[r²SCAN] AlAs6Ga2In3 (Pmm2, #25): lattice parameter along the a axis = 4.157 Å, cell length b = 12.47 Å, c-axis lattice parameter = 5.906 Å
[HSE06+D3] Bi6S2Se4Te3 (P-1, #2): lattice parameter along the a axis = 7.261 Å, cell length b = 7.263 Å, c-axis lattice parameter = 10.28 Å, volumetric mass density = 7.338 g/cm3, mean nearest-neighbour (NN) spacing = 2.857 Å, avg. distance from Bi to its 6 NNs = 3.018 Å
[r²SCAN] BaCu4O4 (P4/nbm): lattice parameter along the a axis = 6.408 Å, c-axis lattice parameter = 6.492 Å
[r²SCAN] D03 triiron aluminide, Sc-for-Al substitution, site fraction 1/8: lattice parameter along the a axis = 5.827 Å, average distance from the impurity site to the 8 nearest atoms = 2.557 Å, per-atom volume change ΔV/V0 = 2.129 %
[r²SCAN] AlY2Zn (Fm-3m, #225), Mg-for-Zn substitution, site fraction 1/8: lattice parameter along the a axis = 7.203 Å, average distance from the impurity site to the 8 nearest atoms = 3.205 Å, per-atom volume change ΔV/V0 = 0.911 %
[r²SCAN] MgPdZr (P31m, #157), Hf-for-Zr substitution, site fraction 1/9: lattice parameter along the a axis = 7.381 Å, c-axis lattice parameter = 3.616 Å, average distance from the impurity site to the 11 nearest atoms = 3.012 Å, per-atom volume change ΔV/V0 = -0.232 %
[HSE] InPS3 (Immm, #71): lattice parameter along the a axis = 7.149 Å, cell length b = 8.085 Å, c-axis lattice parameter = 8.969 Å, volumetric mass density = 3.100 g/cm3, mean nearest-neighbour (NN) spacing = 2.260 Å, avg. distance from P to its 4 NNs = 2.045 Å
[r²SCAN] TiRuSi (Pnma), Hf substituting for Ti, 1 in 8: lattice parameter along the a axis = 6.166 Å, cell length b = 3.988 Å, c-axis lattice parameter = 7.127 Å, average distance from the impurity site to the 16 nearest atoms = 2.992 Å, per-atom volume change ΔV/V0 = 1.267 %
[r²SCAN] Co9NbTiW (Amm2, #38), Al-for-Co substitution (next to 8 Co, 2 Nb and 2 W), site fraction 1/18: lattice parameter along the a axis = 3.620 Å, cell length b = 5.045 Å, c-axis lattice parameter = 15.15 Å, average distance from the impurity site to the 12 nearest atoms = 2.574 Å, per-atom volume change ΔV/V0 = 1.614 %
[HSE] Al2O7Rb2Sb2 (P-3m1, #164), F-for-O substitution (5-fold site), site fraction 1/14: lattice parameter along the a axis = 5.724 Å, c-axis lattice parameter = 8.391 Å, average distance from the impurity site to the 2 nearest atoms = 2.236 Å, per-atom volume change ΔV/V0 = -0.515 %
[r²SCAN] FePt2 (P-62m, #189): lattice parameter along the a axis = 7.392 Å, c-axis lattice parameter = 2.748 Å, volumetric mass density = 17.09 g/cm3, mean nearest-neighbour (NN) spacing = 2.633 Å, minimum atomic pair distance r_min = 2.589 Å
[r²SCAN] HfMoN (P3m1, #156), C-for-N substitution, site fraction 1/9: lattice parameter along the a axis = 3.144 Å, c-axis lattice parameter = 4.814 Å, average distance from the impurity site to the 6 nearest atoms = 2.180 Å, per-atom volume change ΔV/V0 = 0.265 %
[r²SCAN] AlAs3In3P (Pmm2, #25): lattice parameter along the a axis = 4.191 Å, cell length b = 4.206 Å, c-axis lattice parameter = 11.91 Å, volumetric mass density = 4.960 g/cm3, mean nearest-neighbour (NN) spacing = 2.551 Å, avg. distance from In to its 4 NNs = 2.615 Å
[r²SCAN] GeSbTe3, sheet: lattice parameter along the a axis = 4.135 Å, cell length b = 7.064 Å, thickness between the outermost atoms = 7.290 Å
[r²SCAN] Ga3Ge2IrScY2 (Amm2, #38): lattice parameter along the a axis = 4.155 Å, cell length b = 11.79 Å, c-axis lattice parameter = 6.927 Å, volumetric mass density = 7.528 g/cm3, mean nearest-neighbour (NN) spacing = 2.696 Å, avg. distance from Ge to its 9 NNs = 2.858 Å
[r²SCAN] Hf5Si3 (P63/mcm, #193), Ti-for-Si substitution, site fraction 1/12: lattice parameter along the a axis = 7.887 Å, c-axis lattice parameter = 5.512 Å, average distance from the impurity site to the 11 nearest atoms = 2.882 Å, per-atom volume change ΔV/V0 = 1.260 %
[r²SCAN] Hg2SSe (I-42d, #122): lattice parameter along the a axis = 6.059 Å, c-axis lattice parameter = 12.09 Å
[r²SCAN] Al5NbTiW (P4/mmm, #123): lattice parameter along the a axis = 3.919 Å, c-axis lattice parameter = 8.226 Å
[GGA-PBEsol] Co3Mn2Ni3Pt4 (P2/m, #10): lattice parameter along the a axis = 5.252 Å, cell length b = 2.658 Å, c-axis lattice parameter = 11.00 Å
[r²SCAN] CHf4N4Ti (I4/m, #87): lattice parameter along the a axis = 7.136 Å, c-axis lattice parameter = 4.483 Å
[r²SCAN] hexagonal tricobalt nitride: lattice parameter along the a axis = 4.534 Å, c-axis lattice parameter = 4.276 Å
[GGA-PBEsol] MnTe4Zn3 (P-42m, #111), Ga-for-Zn substitution (site 2 of 2), site fraction 1/12: lattice parameter along the a axis = 6.115 Å, c-axis lattice parameter = 6.077 Å, average distance from the impurity site to the 4 nearest atoms = 2.710 Å, per-atom volume change ΔV/V0 = 0.360 %
[r²SCAN] YRe4Si2 (P42/mnm), Ga substituting for Si, 1 in 8: lattice parameter along the a axis = 7.347 Å, c-axis lattice parameter = 4.159 Å, average distance from the impurity site to the 6 nearest atoms = 2.563 Å, per-atom volume change ΔV/V0 = 0.482 %
[r²SCAN] FrGaP (Immm): lattice parameter along the a axis = 3.867 Å, cell length b = 9.754 Å, c-axis lattice parameter = 10.97 Å
[r²SCAN] Cu2MgY2 (P4/mbm, #127): lattice parameter along the a axis = 7.669 Å, c-axis lattice parameter = 3.665 Å; vs lab value: a = 7.627, c = 3.741 Å (diffraction)
[r²SCAN] PdNi4AlP (P4/mmm), Co substituting for Pd, 1 in 4: lattice parameter along the a axis = 3.598 Å, c-axis lattice parameter = 6.330 Å, average distance from the impurity site to the 12 nearest atoms = 2.538 Å, per-atom volume change ΔV/V0 = -1.484 %
[r²SCAN] AlN3Ti4 (P63/mmc, #194), C-for-N substitution (site 1 of 2), doped with 4.17% carbon: lattice parameter along the a axis = 2.979 Å, c-axis lattice parameter = 23.44 Å, average distance from the impurity site to the 6 nearest atoms = 2.123 Å, per-atom volume change ΔV/V0 = 0.097 %
[r²SCAN] wollastonite-type calcium metagermanate: lattice parameter along the a axis = 7.301 Å, cell length b = 7.543 Å, c-axis lattice parameter = 8.135 Å; vs lab value: a = 7.269, b = 7.526, c = 8.094 Å (single crystal, single-crystal X-ray diffraction, on the paper's own axes)
[r²SCAN] Mg2In3 (R-3m): lattice parameter along the a axis = 3.406 Å, c-axis lattice parameter = 35.60 Å, volumetric mass density = 5.475 g/cm3, mean nearest-neighbour (NN) spacing = 3.072 Å, minimum atomic pair distance r_min = 3.069 Å
[r²SCAN] TaNb14Sn (P4/mmm): lattice parameter along the a axis = 6.630 Å, c-axis lattice parameter = 6.644 Å
[GGA-PBEsol] CoAg4Al3 (Pmm2): lattice parameter along the a axis = 2.958 Å, cell length b = 7.089 Å, c-axis lattice parameter = 5.785 Å
[r²SCAN] AgMg3Pt12 (P4/mmm, #123), In-for-Mg substitution (site 1 of 2), site fraction 1/6: lattice parameter along the a axis = 3.960 Å, c-axis lattice parameter = 15.73 Å, average distance from the impurity site to the 12 nearest atoms = 2.813 Å, per-atom volume change ΔV/V0 = 0.861 %